{"formula": "aluminum nitride", "case": "+1.6% biaxial strain in the (10-10) plane", "xc": "HSE06", "theoretical smallest direct gap [eV]": 5.401, "lab value": "unstrained AlN (wurtzite, P63mc): band gap = 6.2 eV (300 K, direct)"}
{"formula": "monoclinic LuBiTa2Se8", "sg": "Cm", "xc": "PET-MAD-S 1.6 (machine-learned potential)", "energy of formation [eV/atom]": -0.8}
{"formula": "rhombohedral ordered GaP0.2As0.8", "sg": "R3m", "xc": "r2SCAN", "density [g/cm³]": 5.079, "mean distance to the nearest neighbour [Å]": 2.422, "lattice constant a [Å]": 3.975, "lattice constant c [Å]": 48.70, "mean distance from the Ga site to its 4 nearest neighbours [Å]": 2.435}
{"formula": "orthorhombic TaNbS5", "sg": "Pmm2", "xc": "PBE", "remark": "doubtful: it relaxed to a cell whose proportions differ from the given one's by over 8%", "volume [Å³/atom]": 30}
{"formula": "aluminum antimonide", "xc": "TPSS", "volume [Å³/atom]": 30, "lab value": "volume = 28.86 Å³/atom (diffraction)"}
{"formula": "trigonal GeBi4Te7", "sg": "P-3m1", "case": "at 4 GPa", "xc": "GFN1-xTB (tight binding)", "volume [Å³/atom]": 28}
{"formula": "monoclinic TiPt3Se8", "sg": "C2/m", "case": "+2.4% biaxial strain in the (100) plane, other dimensions held", "xc": "r²SCAN+D3(BJ)", "mean distance to the nearest neighbour [Å]": 2.539, "shortest distance from Ti to its first shell of neighbours [Å]": 2.595, "longest distance from Ti to its first shell of neighbours [Å]": 2.604}
{"formula": "rhombohedral Na2TaNbSe6", "sg": "R3", "xc": "r2SCAN", "volume [Å³/atom]": 25}
{"formula": "cubic CuNi4GaSe8", "sg": "F-43m", "case": "+0.75% biaxial strain in the (110) plane", "xc": "MACE-MPA-0 (machine-learned potential)", "volume [Å³/atom]": 19}
{"formula": "clinoenstatite (MgSiO3)", "sg": "P21/c", "xc": "PBEsol", "shortest distance from Mg to another atom [Å]": 1.993}
{"formula": "orthorhombic CuAlAsBr", "sg": "I212121", "xc": "PBE", "energy of formation [eV/atom]": -0.3}
{"formula": "trigonal InGa2Sb3", "sg": "P3m1", "xc": "PET-OMAD-S+D3(BJ) (machine-learned potential)", "energy of formation [eV/atom]": 0.0}
{"formula": "orthorhombic LiNi3Cu3Sn", "sg": "Amm2", "case": "-1.6% biaxial strain in the (100) plane", "xc": "r2SCAN", "volume [Å³/atom]": 12}
{"formula": "W2Se3Te", "sg": "Imm2", "case": "-0.5% biaxial strain in the (010) plane", "xc": "PBE+D3(BJ)", "remark": "doubtful", "hole mass (harmonic mean over directions) [m_e]": 0.571}
{"formula": "In5GaP6", "sg": "P3m1", "case": "+0.75% uniaxial strain along [0001]", "xc": "PBEsol", "theoretical band gap [eV]": 0.4}
{"formula": "rhombohedral ordered Ti0.8Zr0.2N", "sg": "R-3m", "case": "at 6 GPa", "xc": "LDA", "volume [Å³/atom]": 9}
{"formula": "delta-TiCu", "sg": "P4/mmm", "xc": "r2SCAN", "remark": "without LO-TO splitting", "top optical phonon [cm-1]": 240}
{"formula": "orthorhombic NbMoTiVSi4", "sg": "Pmm2", "case": "+1.2% biaxial strain in the (010) plane", "xc": "PBEsol", "longest distance from Si to its first shell of neighbours [Å]": 3.122, "strain normal to the (010) plane [%]": -1.111}
{"formula": "trigonal EuZn2CSe", "sg": "P3m1", "xc": "PBE", "largest spin moment on one atom [μB]": 6.566}
{"formula": "monoclinic zirconium orthosilicate", "sg": "P2/c", "case": "at 3 GPa", "xc": "PBE0@PBE", "theoretical smallest direct gap [eV]": 6.598}
{"formula": "Zr2NbN3", "sg": "P-6m2", "xc": "PBEsol", "density of states within about 0.2 eV of the Fermi level [states/eV per atom]": 0.575}
{"formula": "alpha-quartz silicon dioxide", "case": "-1% biaxial strain in the (0001) plane", "xc": "PBE", "energy relative to the unstrained cell [meV/atom]": 0.984, "mean in-plane stress, positive in tension [GPa]": -0.793}
{"formula": "2H-silicon carbide", "sg": "P63mc", "case": "-1% biaxial strain in the (0001) plane", "xc": "PBE0@PBE", "theoretical band gap [eV]": 3.7, "lab value": "unstrained SiC (2H, P63mc): band gap = 3.33 eV (indirect)"}
{"formula": "MgCd5Te6", "sg": "P3m1", "xc": "revPBE", "volume [Å³/atom]": 38}
{"formula": "trigonal Zr2SiN3", "sg": "P-3m1", "xc": "rev-vdW-DF2", "remark": "doubtful: the average over energy may be far from the value at the Fermi level itself, and can even change the other way", "density of states within about 0.2 eV of the Fermi level [states/eV per atom]": 0.352}
{"formula": "monoclinic MgLa2TiO6", "sg": "P21/c", "case": "+3% biaxial strain in the (001) plane, other dimensions held", "xc": "PBE", "energy relative to the unstrained cell [meV/atom]": 20.88, "mean in-plane stress, positive in tension [GPa]": 8.648}
{"formula": "tetragonal CsYHf2O6", "sg": "P4/mmm", "xc": "PBE", "hole mass (harmonic mean over directions) [m_e]": 1.624}
{"formula": "trigonal MoRhCo2", "sg": "P3m1", "xc": "vdW-DF-cx", "theoretical band gap [eV]": 0.0}
{"formula": "monoclinic HfWTi2Si4", "sg": "Pm", "case": "+1% biaxial strain in the (010) plane", "xc": "PBE", "density of states within about 0.2 eV of the Fermi level [states/eV per atom]": 0.531, "energy relative to the unstrained cell [meV/atom]": 2.189, "mean in-plane stress, positive in tension [GPa]": 2.368}
{"formula": "ScNbH2", "sg": "Pmmm", "xc": "PBE", "remark": "without LO-TO splitting", "top optical phonon [cm-1]": 1406}
{"formula": "orthorhombic WMo2Si6", "sg": "C222", "xc": "PBEsol", "longest distance from W to its first shell of neighbours [Å]": 2.658}
{"formula": "tetragonal Li2TiWO6", "sg": "P4/m", "xc": "WC", "remark": "doubtful: it includes the strain energy of another functional's geometry", "energy of formation [eV/atom]": -2.4}